- Mg4TiO5 [P2/c]: r2SCAN+U (remark: the magnetic order is undecided) net magnetic moment 0.00 μB/atom
- ZrMoC₂ [R3m]: DFT-r2SCAN density 7.55 g/cm³, energy above competing phases 129 meV/atom, cohesive energy 7.09 eV/atom, states at Fermi level 0.21 per eV per atom
- Hf2ZnGe2As2 [P-4m2], compare: mixture: RPBE volume in RPBE 19.57 Å³ per atom, formation energy in RPBE -0.482 eV per atom
- Y3AlSi5 [P-62m]: DFT-PBEsol net magnetic moment 0.00 μB/atom
- tetragonal barium tungsten oxide: r2SCANh (remark: without LO-TO splitting) highest zone-center phonon frequency 955 cm-1; vs measured: highest zone-centre phonon = 924 cm⁻¹ (scheelite, tetragonal, powder, Raman)
- KPt₂Se₃ [R-3m]: optB86b-vdW calculated band gap 0.78 eV
- ScGeSbTe₄ [Pnma]: strained cells' levels (r2SCAN, without spin-orbit coupling) holes' deformation potential 1.8 eV
- NdCrOSe2 [C2/m], (301) surface: DFT-r2SCAN surface energy 0.92 J/m2
- 3C-aluminium nitride: DFT-r2SCAN electronic permittivity by r2SCAN 4.26; vs measured: electronic permittivity = 4.2 (zinc blende)
- Ac₂Rh₃PdGe₄(102) surface [P-4m2]: DFT-r2SCAN surface energy 0.97 J/m2
- BaZnBr₄ [Pnna]: DFT-HSE06 calculated band gap 5.09 eV
- BaNb₂O₄ [Pmmn]: DFT-HSE06 calculated least direct gap 1.49 eV, calculated band gap with spin-orbit coupling 1.49 eV
- ZrSnO₃(0001) surface [R-3]: r2SCAN+rVV10 ionization energy 5.28 eV
- VReB₂ [I4₁md]: DFT-r2SCAN bulk modulus 342 GPa
- HoScPd [Pnma], (201) surface: DFT-r2SCAN surface energy 1.30 J/m2
- Dy₂MgGe₂ [P4/mbm]: DFT-r2SCAN phonon-limited resistivity at 300 K along the best direction in r2SCAN 26.15 μΩ cm, ratio of the highest to the lowest resistivity by direction in r2SCAN 1.73, phonon-limited resistivity at 77 K by Ziman's formula in r2SCAN 5.85 μΩ cm, rise of the phonon-limited resistivity with temperature at 300 K in r2SCAN 0.359 % per K, Drude lifetime of the electrons at 300 K 18.2 fs, plasma energy in r2SCAN 2.72 eV
- Y6Cu11O24 [P-1]: Boltzmann equation in r2SCAN+U share of the lattice thermal conductivity that is tunnelling between modes at 300 K by the Boltzmann equation in r2SCAN+U 4.00 %, mean width of the phonons, as a share of their frequency, in r2SCAN+U at 300 K 0.9 %
- KMgPO4 [Pna21]: DFT-r2SCAN (remark: without LO-TO splitting) highest zone-center phonon frequency 1140 cm-1
- C15 LaOs₂ [Fd-3m]: DFT-r2SCAN formation energy -0.03 eV/atom
- Cu₂CdGeTe₂S₂ [C2]: DFT-r2SCAN net magnetic moment 0.00 μB/atom
- Sc₆N₅ [C2/m]: isotropic Eliashberg theory in r2SCAN superconducting temperature by isotropic Eliashberg theory 0.0 K
- IrBO₃ [R-3c], temperature: 300: Boltzmann equation in r2SCAN mean lattice thermal conductivity at 300 K by the Boltzmann equation in r2SCAN 73.60 W/(m K), lattice thermal conductivity in r2SCAN at 300 K in the worst direction 69.0 W/(m K), ratio of the best direction's lattice thermal conductivity to the worst's at 300 K by the Boltzmann equation in r2SCAN 1.10, mean width of the phonons, as a share of their frequency, at 300 K by the Boltzmann equation in r2SCAN 0.54 %, share of the lattice thermal conductivity that is tunnelling between modes at 300 K by the Boltzmann equation in r2SCAN 0.48 %
- cubic Laves phase PrNi₂: DFT-r2SCAN (remark: 4f moments left out) net magnetic moment 0.00 μB/atom
- Li₅Al₁₀Nb₃V₂N₂₀ [P2₁]: DFT-r2SCAN energy above competing phases 37 meV/atom
- VCoSi [Pnma], gap: own: r2SCAN, with independent particles thickness for an optical density of 3 at 193 nm 57 nm, film's refractive index n at 193 nm 1.84, film's extinction coefficient k at 193 nm 1.88
- Li₇NbO₆ [R3]: DFT-r2SCAN formation energy -2.32 eV/atom
- MgPtSi [Pnma]: DFT-r2SCAN net magnetic moment 0.00 μB/atom
- As2Te2Se [P21]: r2SCAN+rVV10 shear modulus 13 GPa, Young's modulus 32 GPa
- MoTe [P6₃/m]: r2SCAN+rVV10 net magnetic moment 0.00 μB/atom
- CaPbTi₂O₆ [Pmn2₁]: r2SCANh (remark: without LO-TO splitting) highest zone-center phonon frequency 827 cm-1
- NaRhGeO₄ [P4₁22]: DFT-r2SCAN calculated band gap 2.20 eV
- Ca₃PdO₄ [Cmce]: r2SCAN+rVV10 net magnetic moment 0.00 μB/atom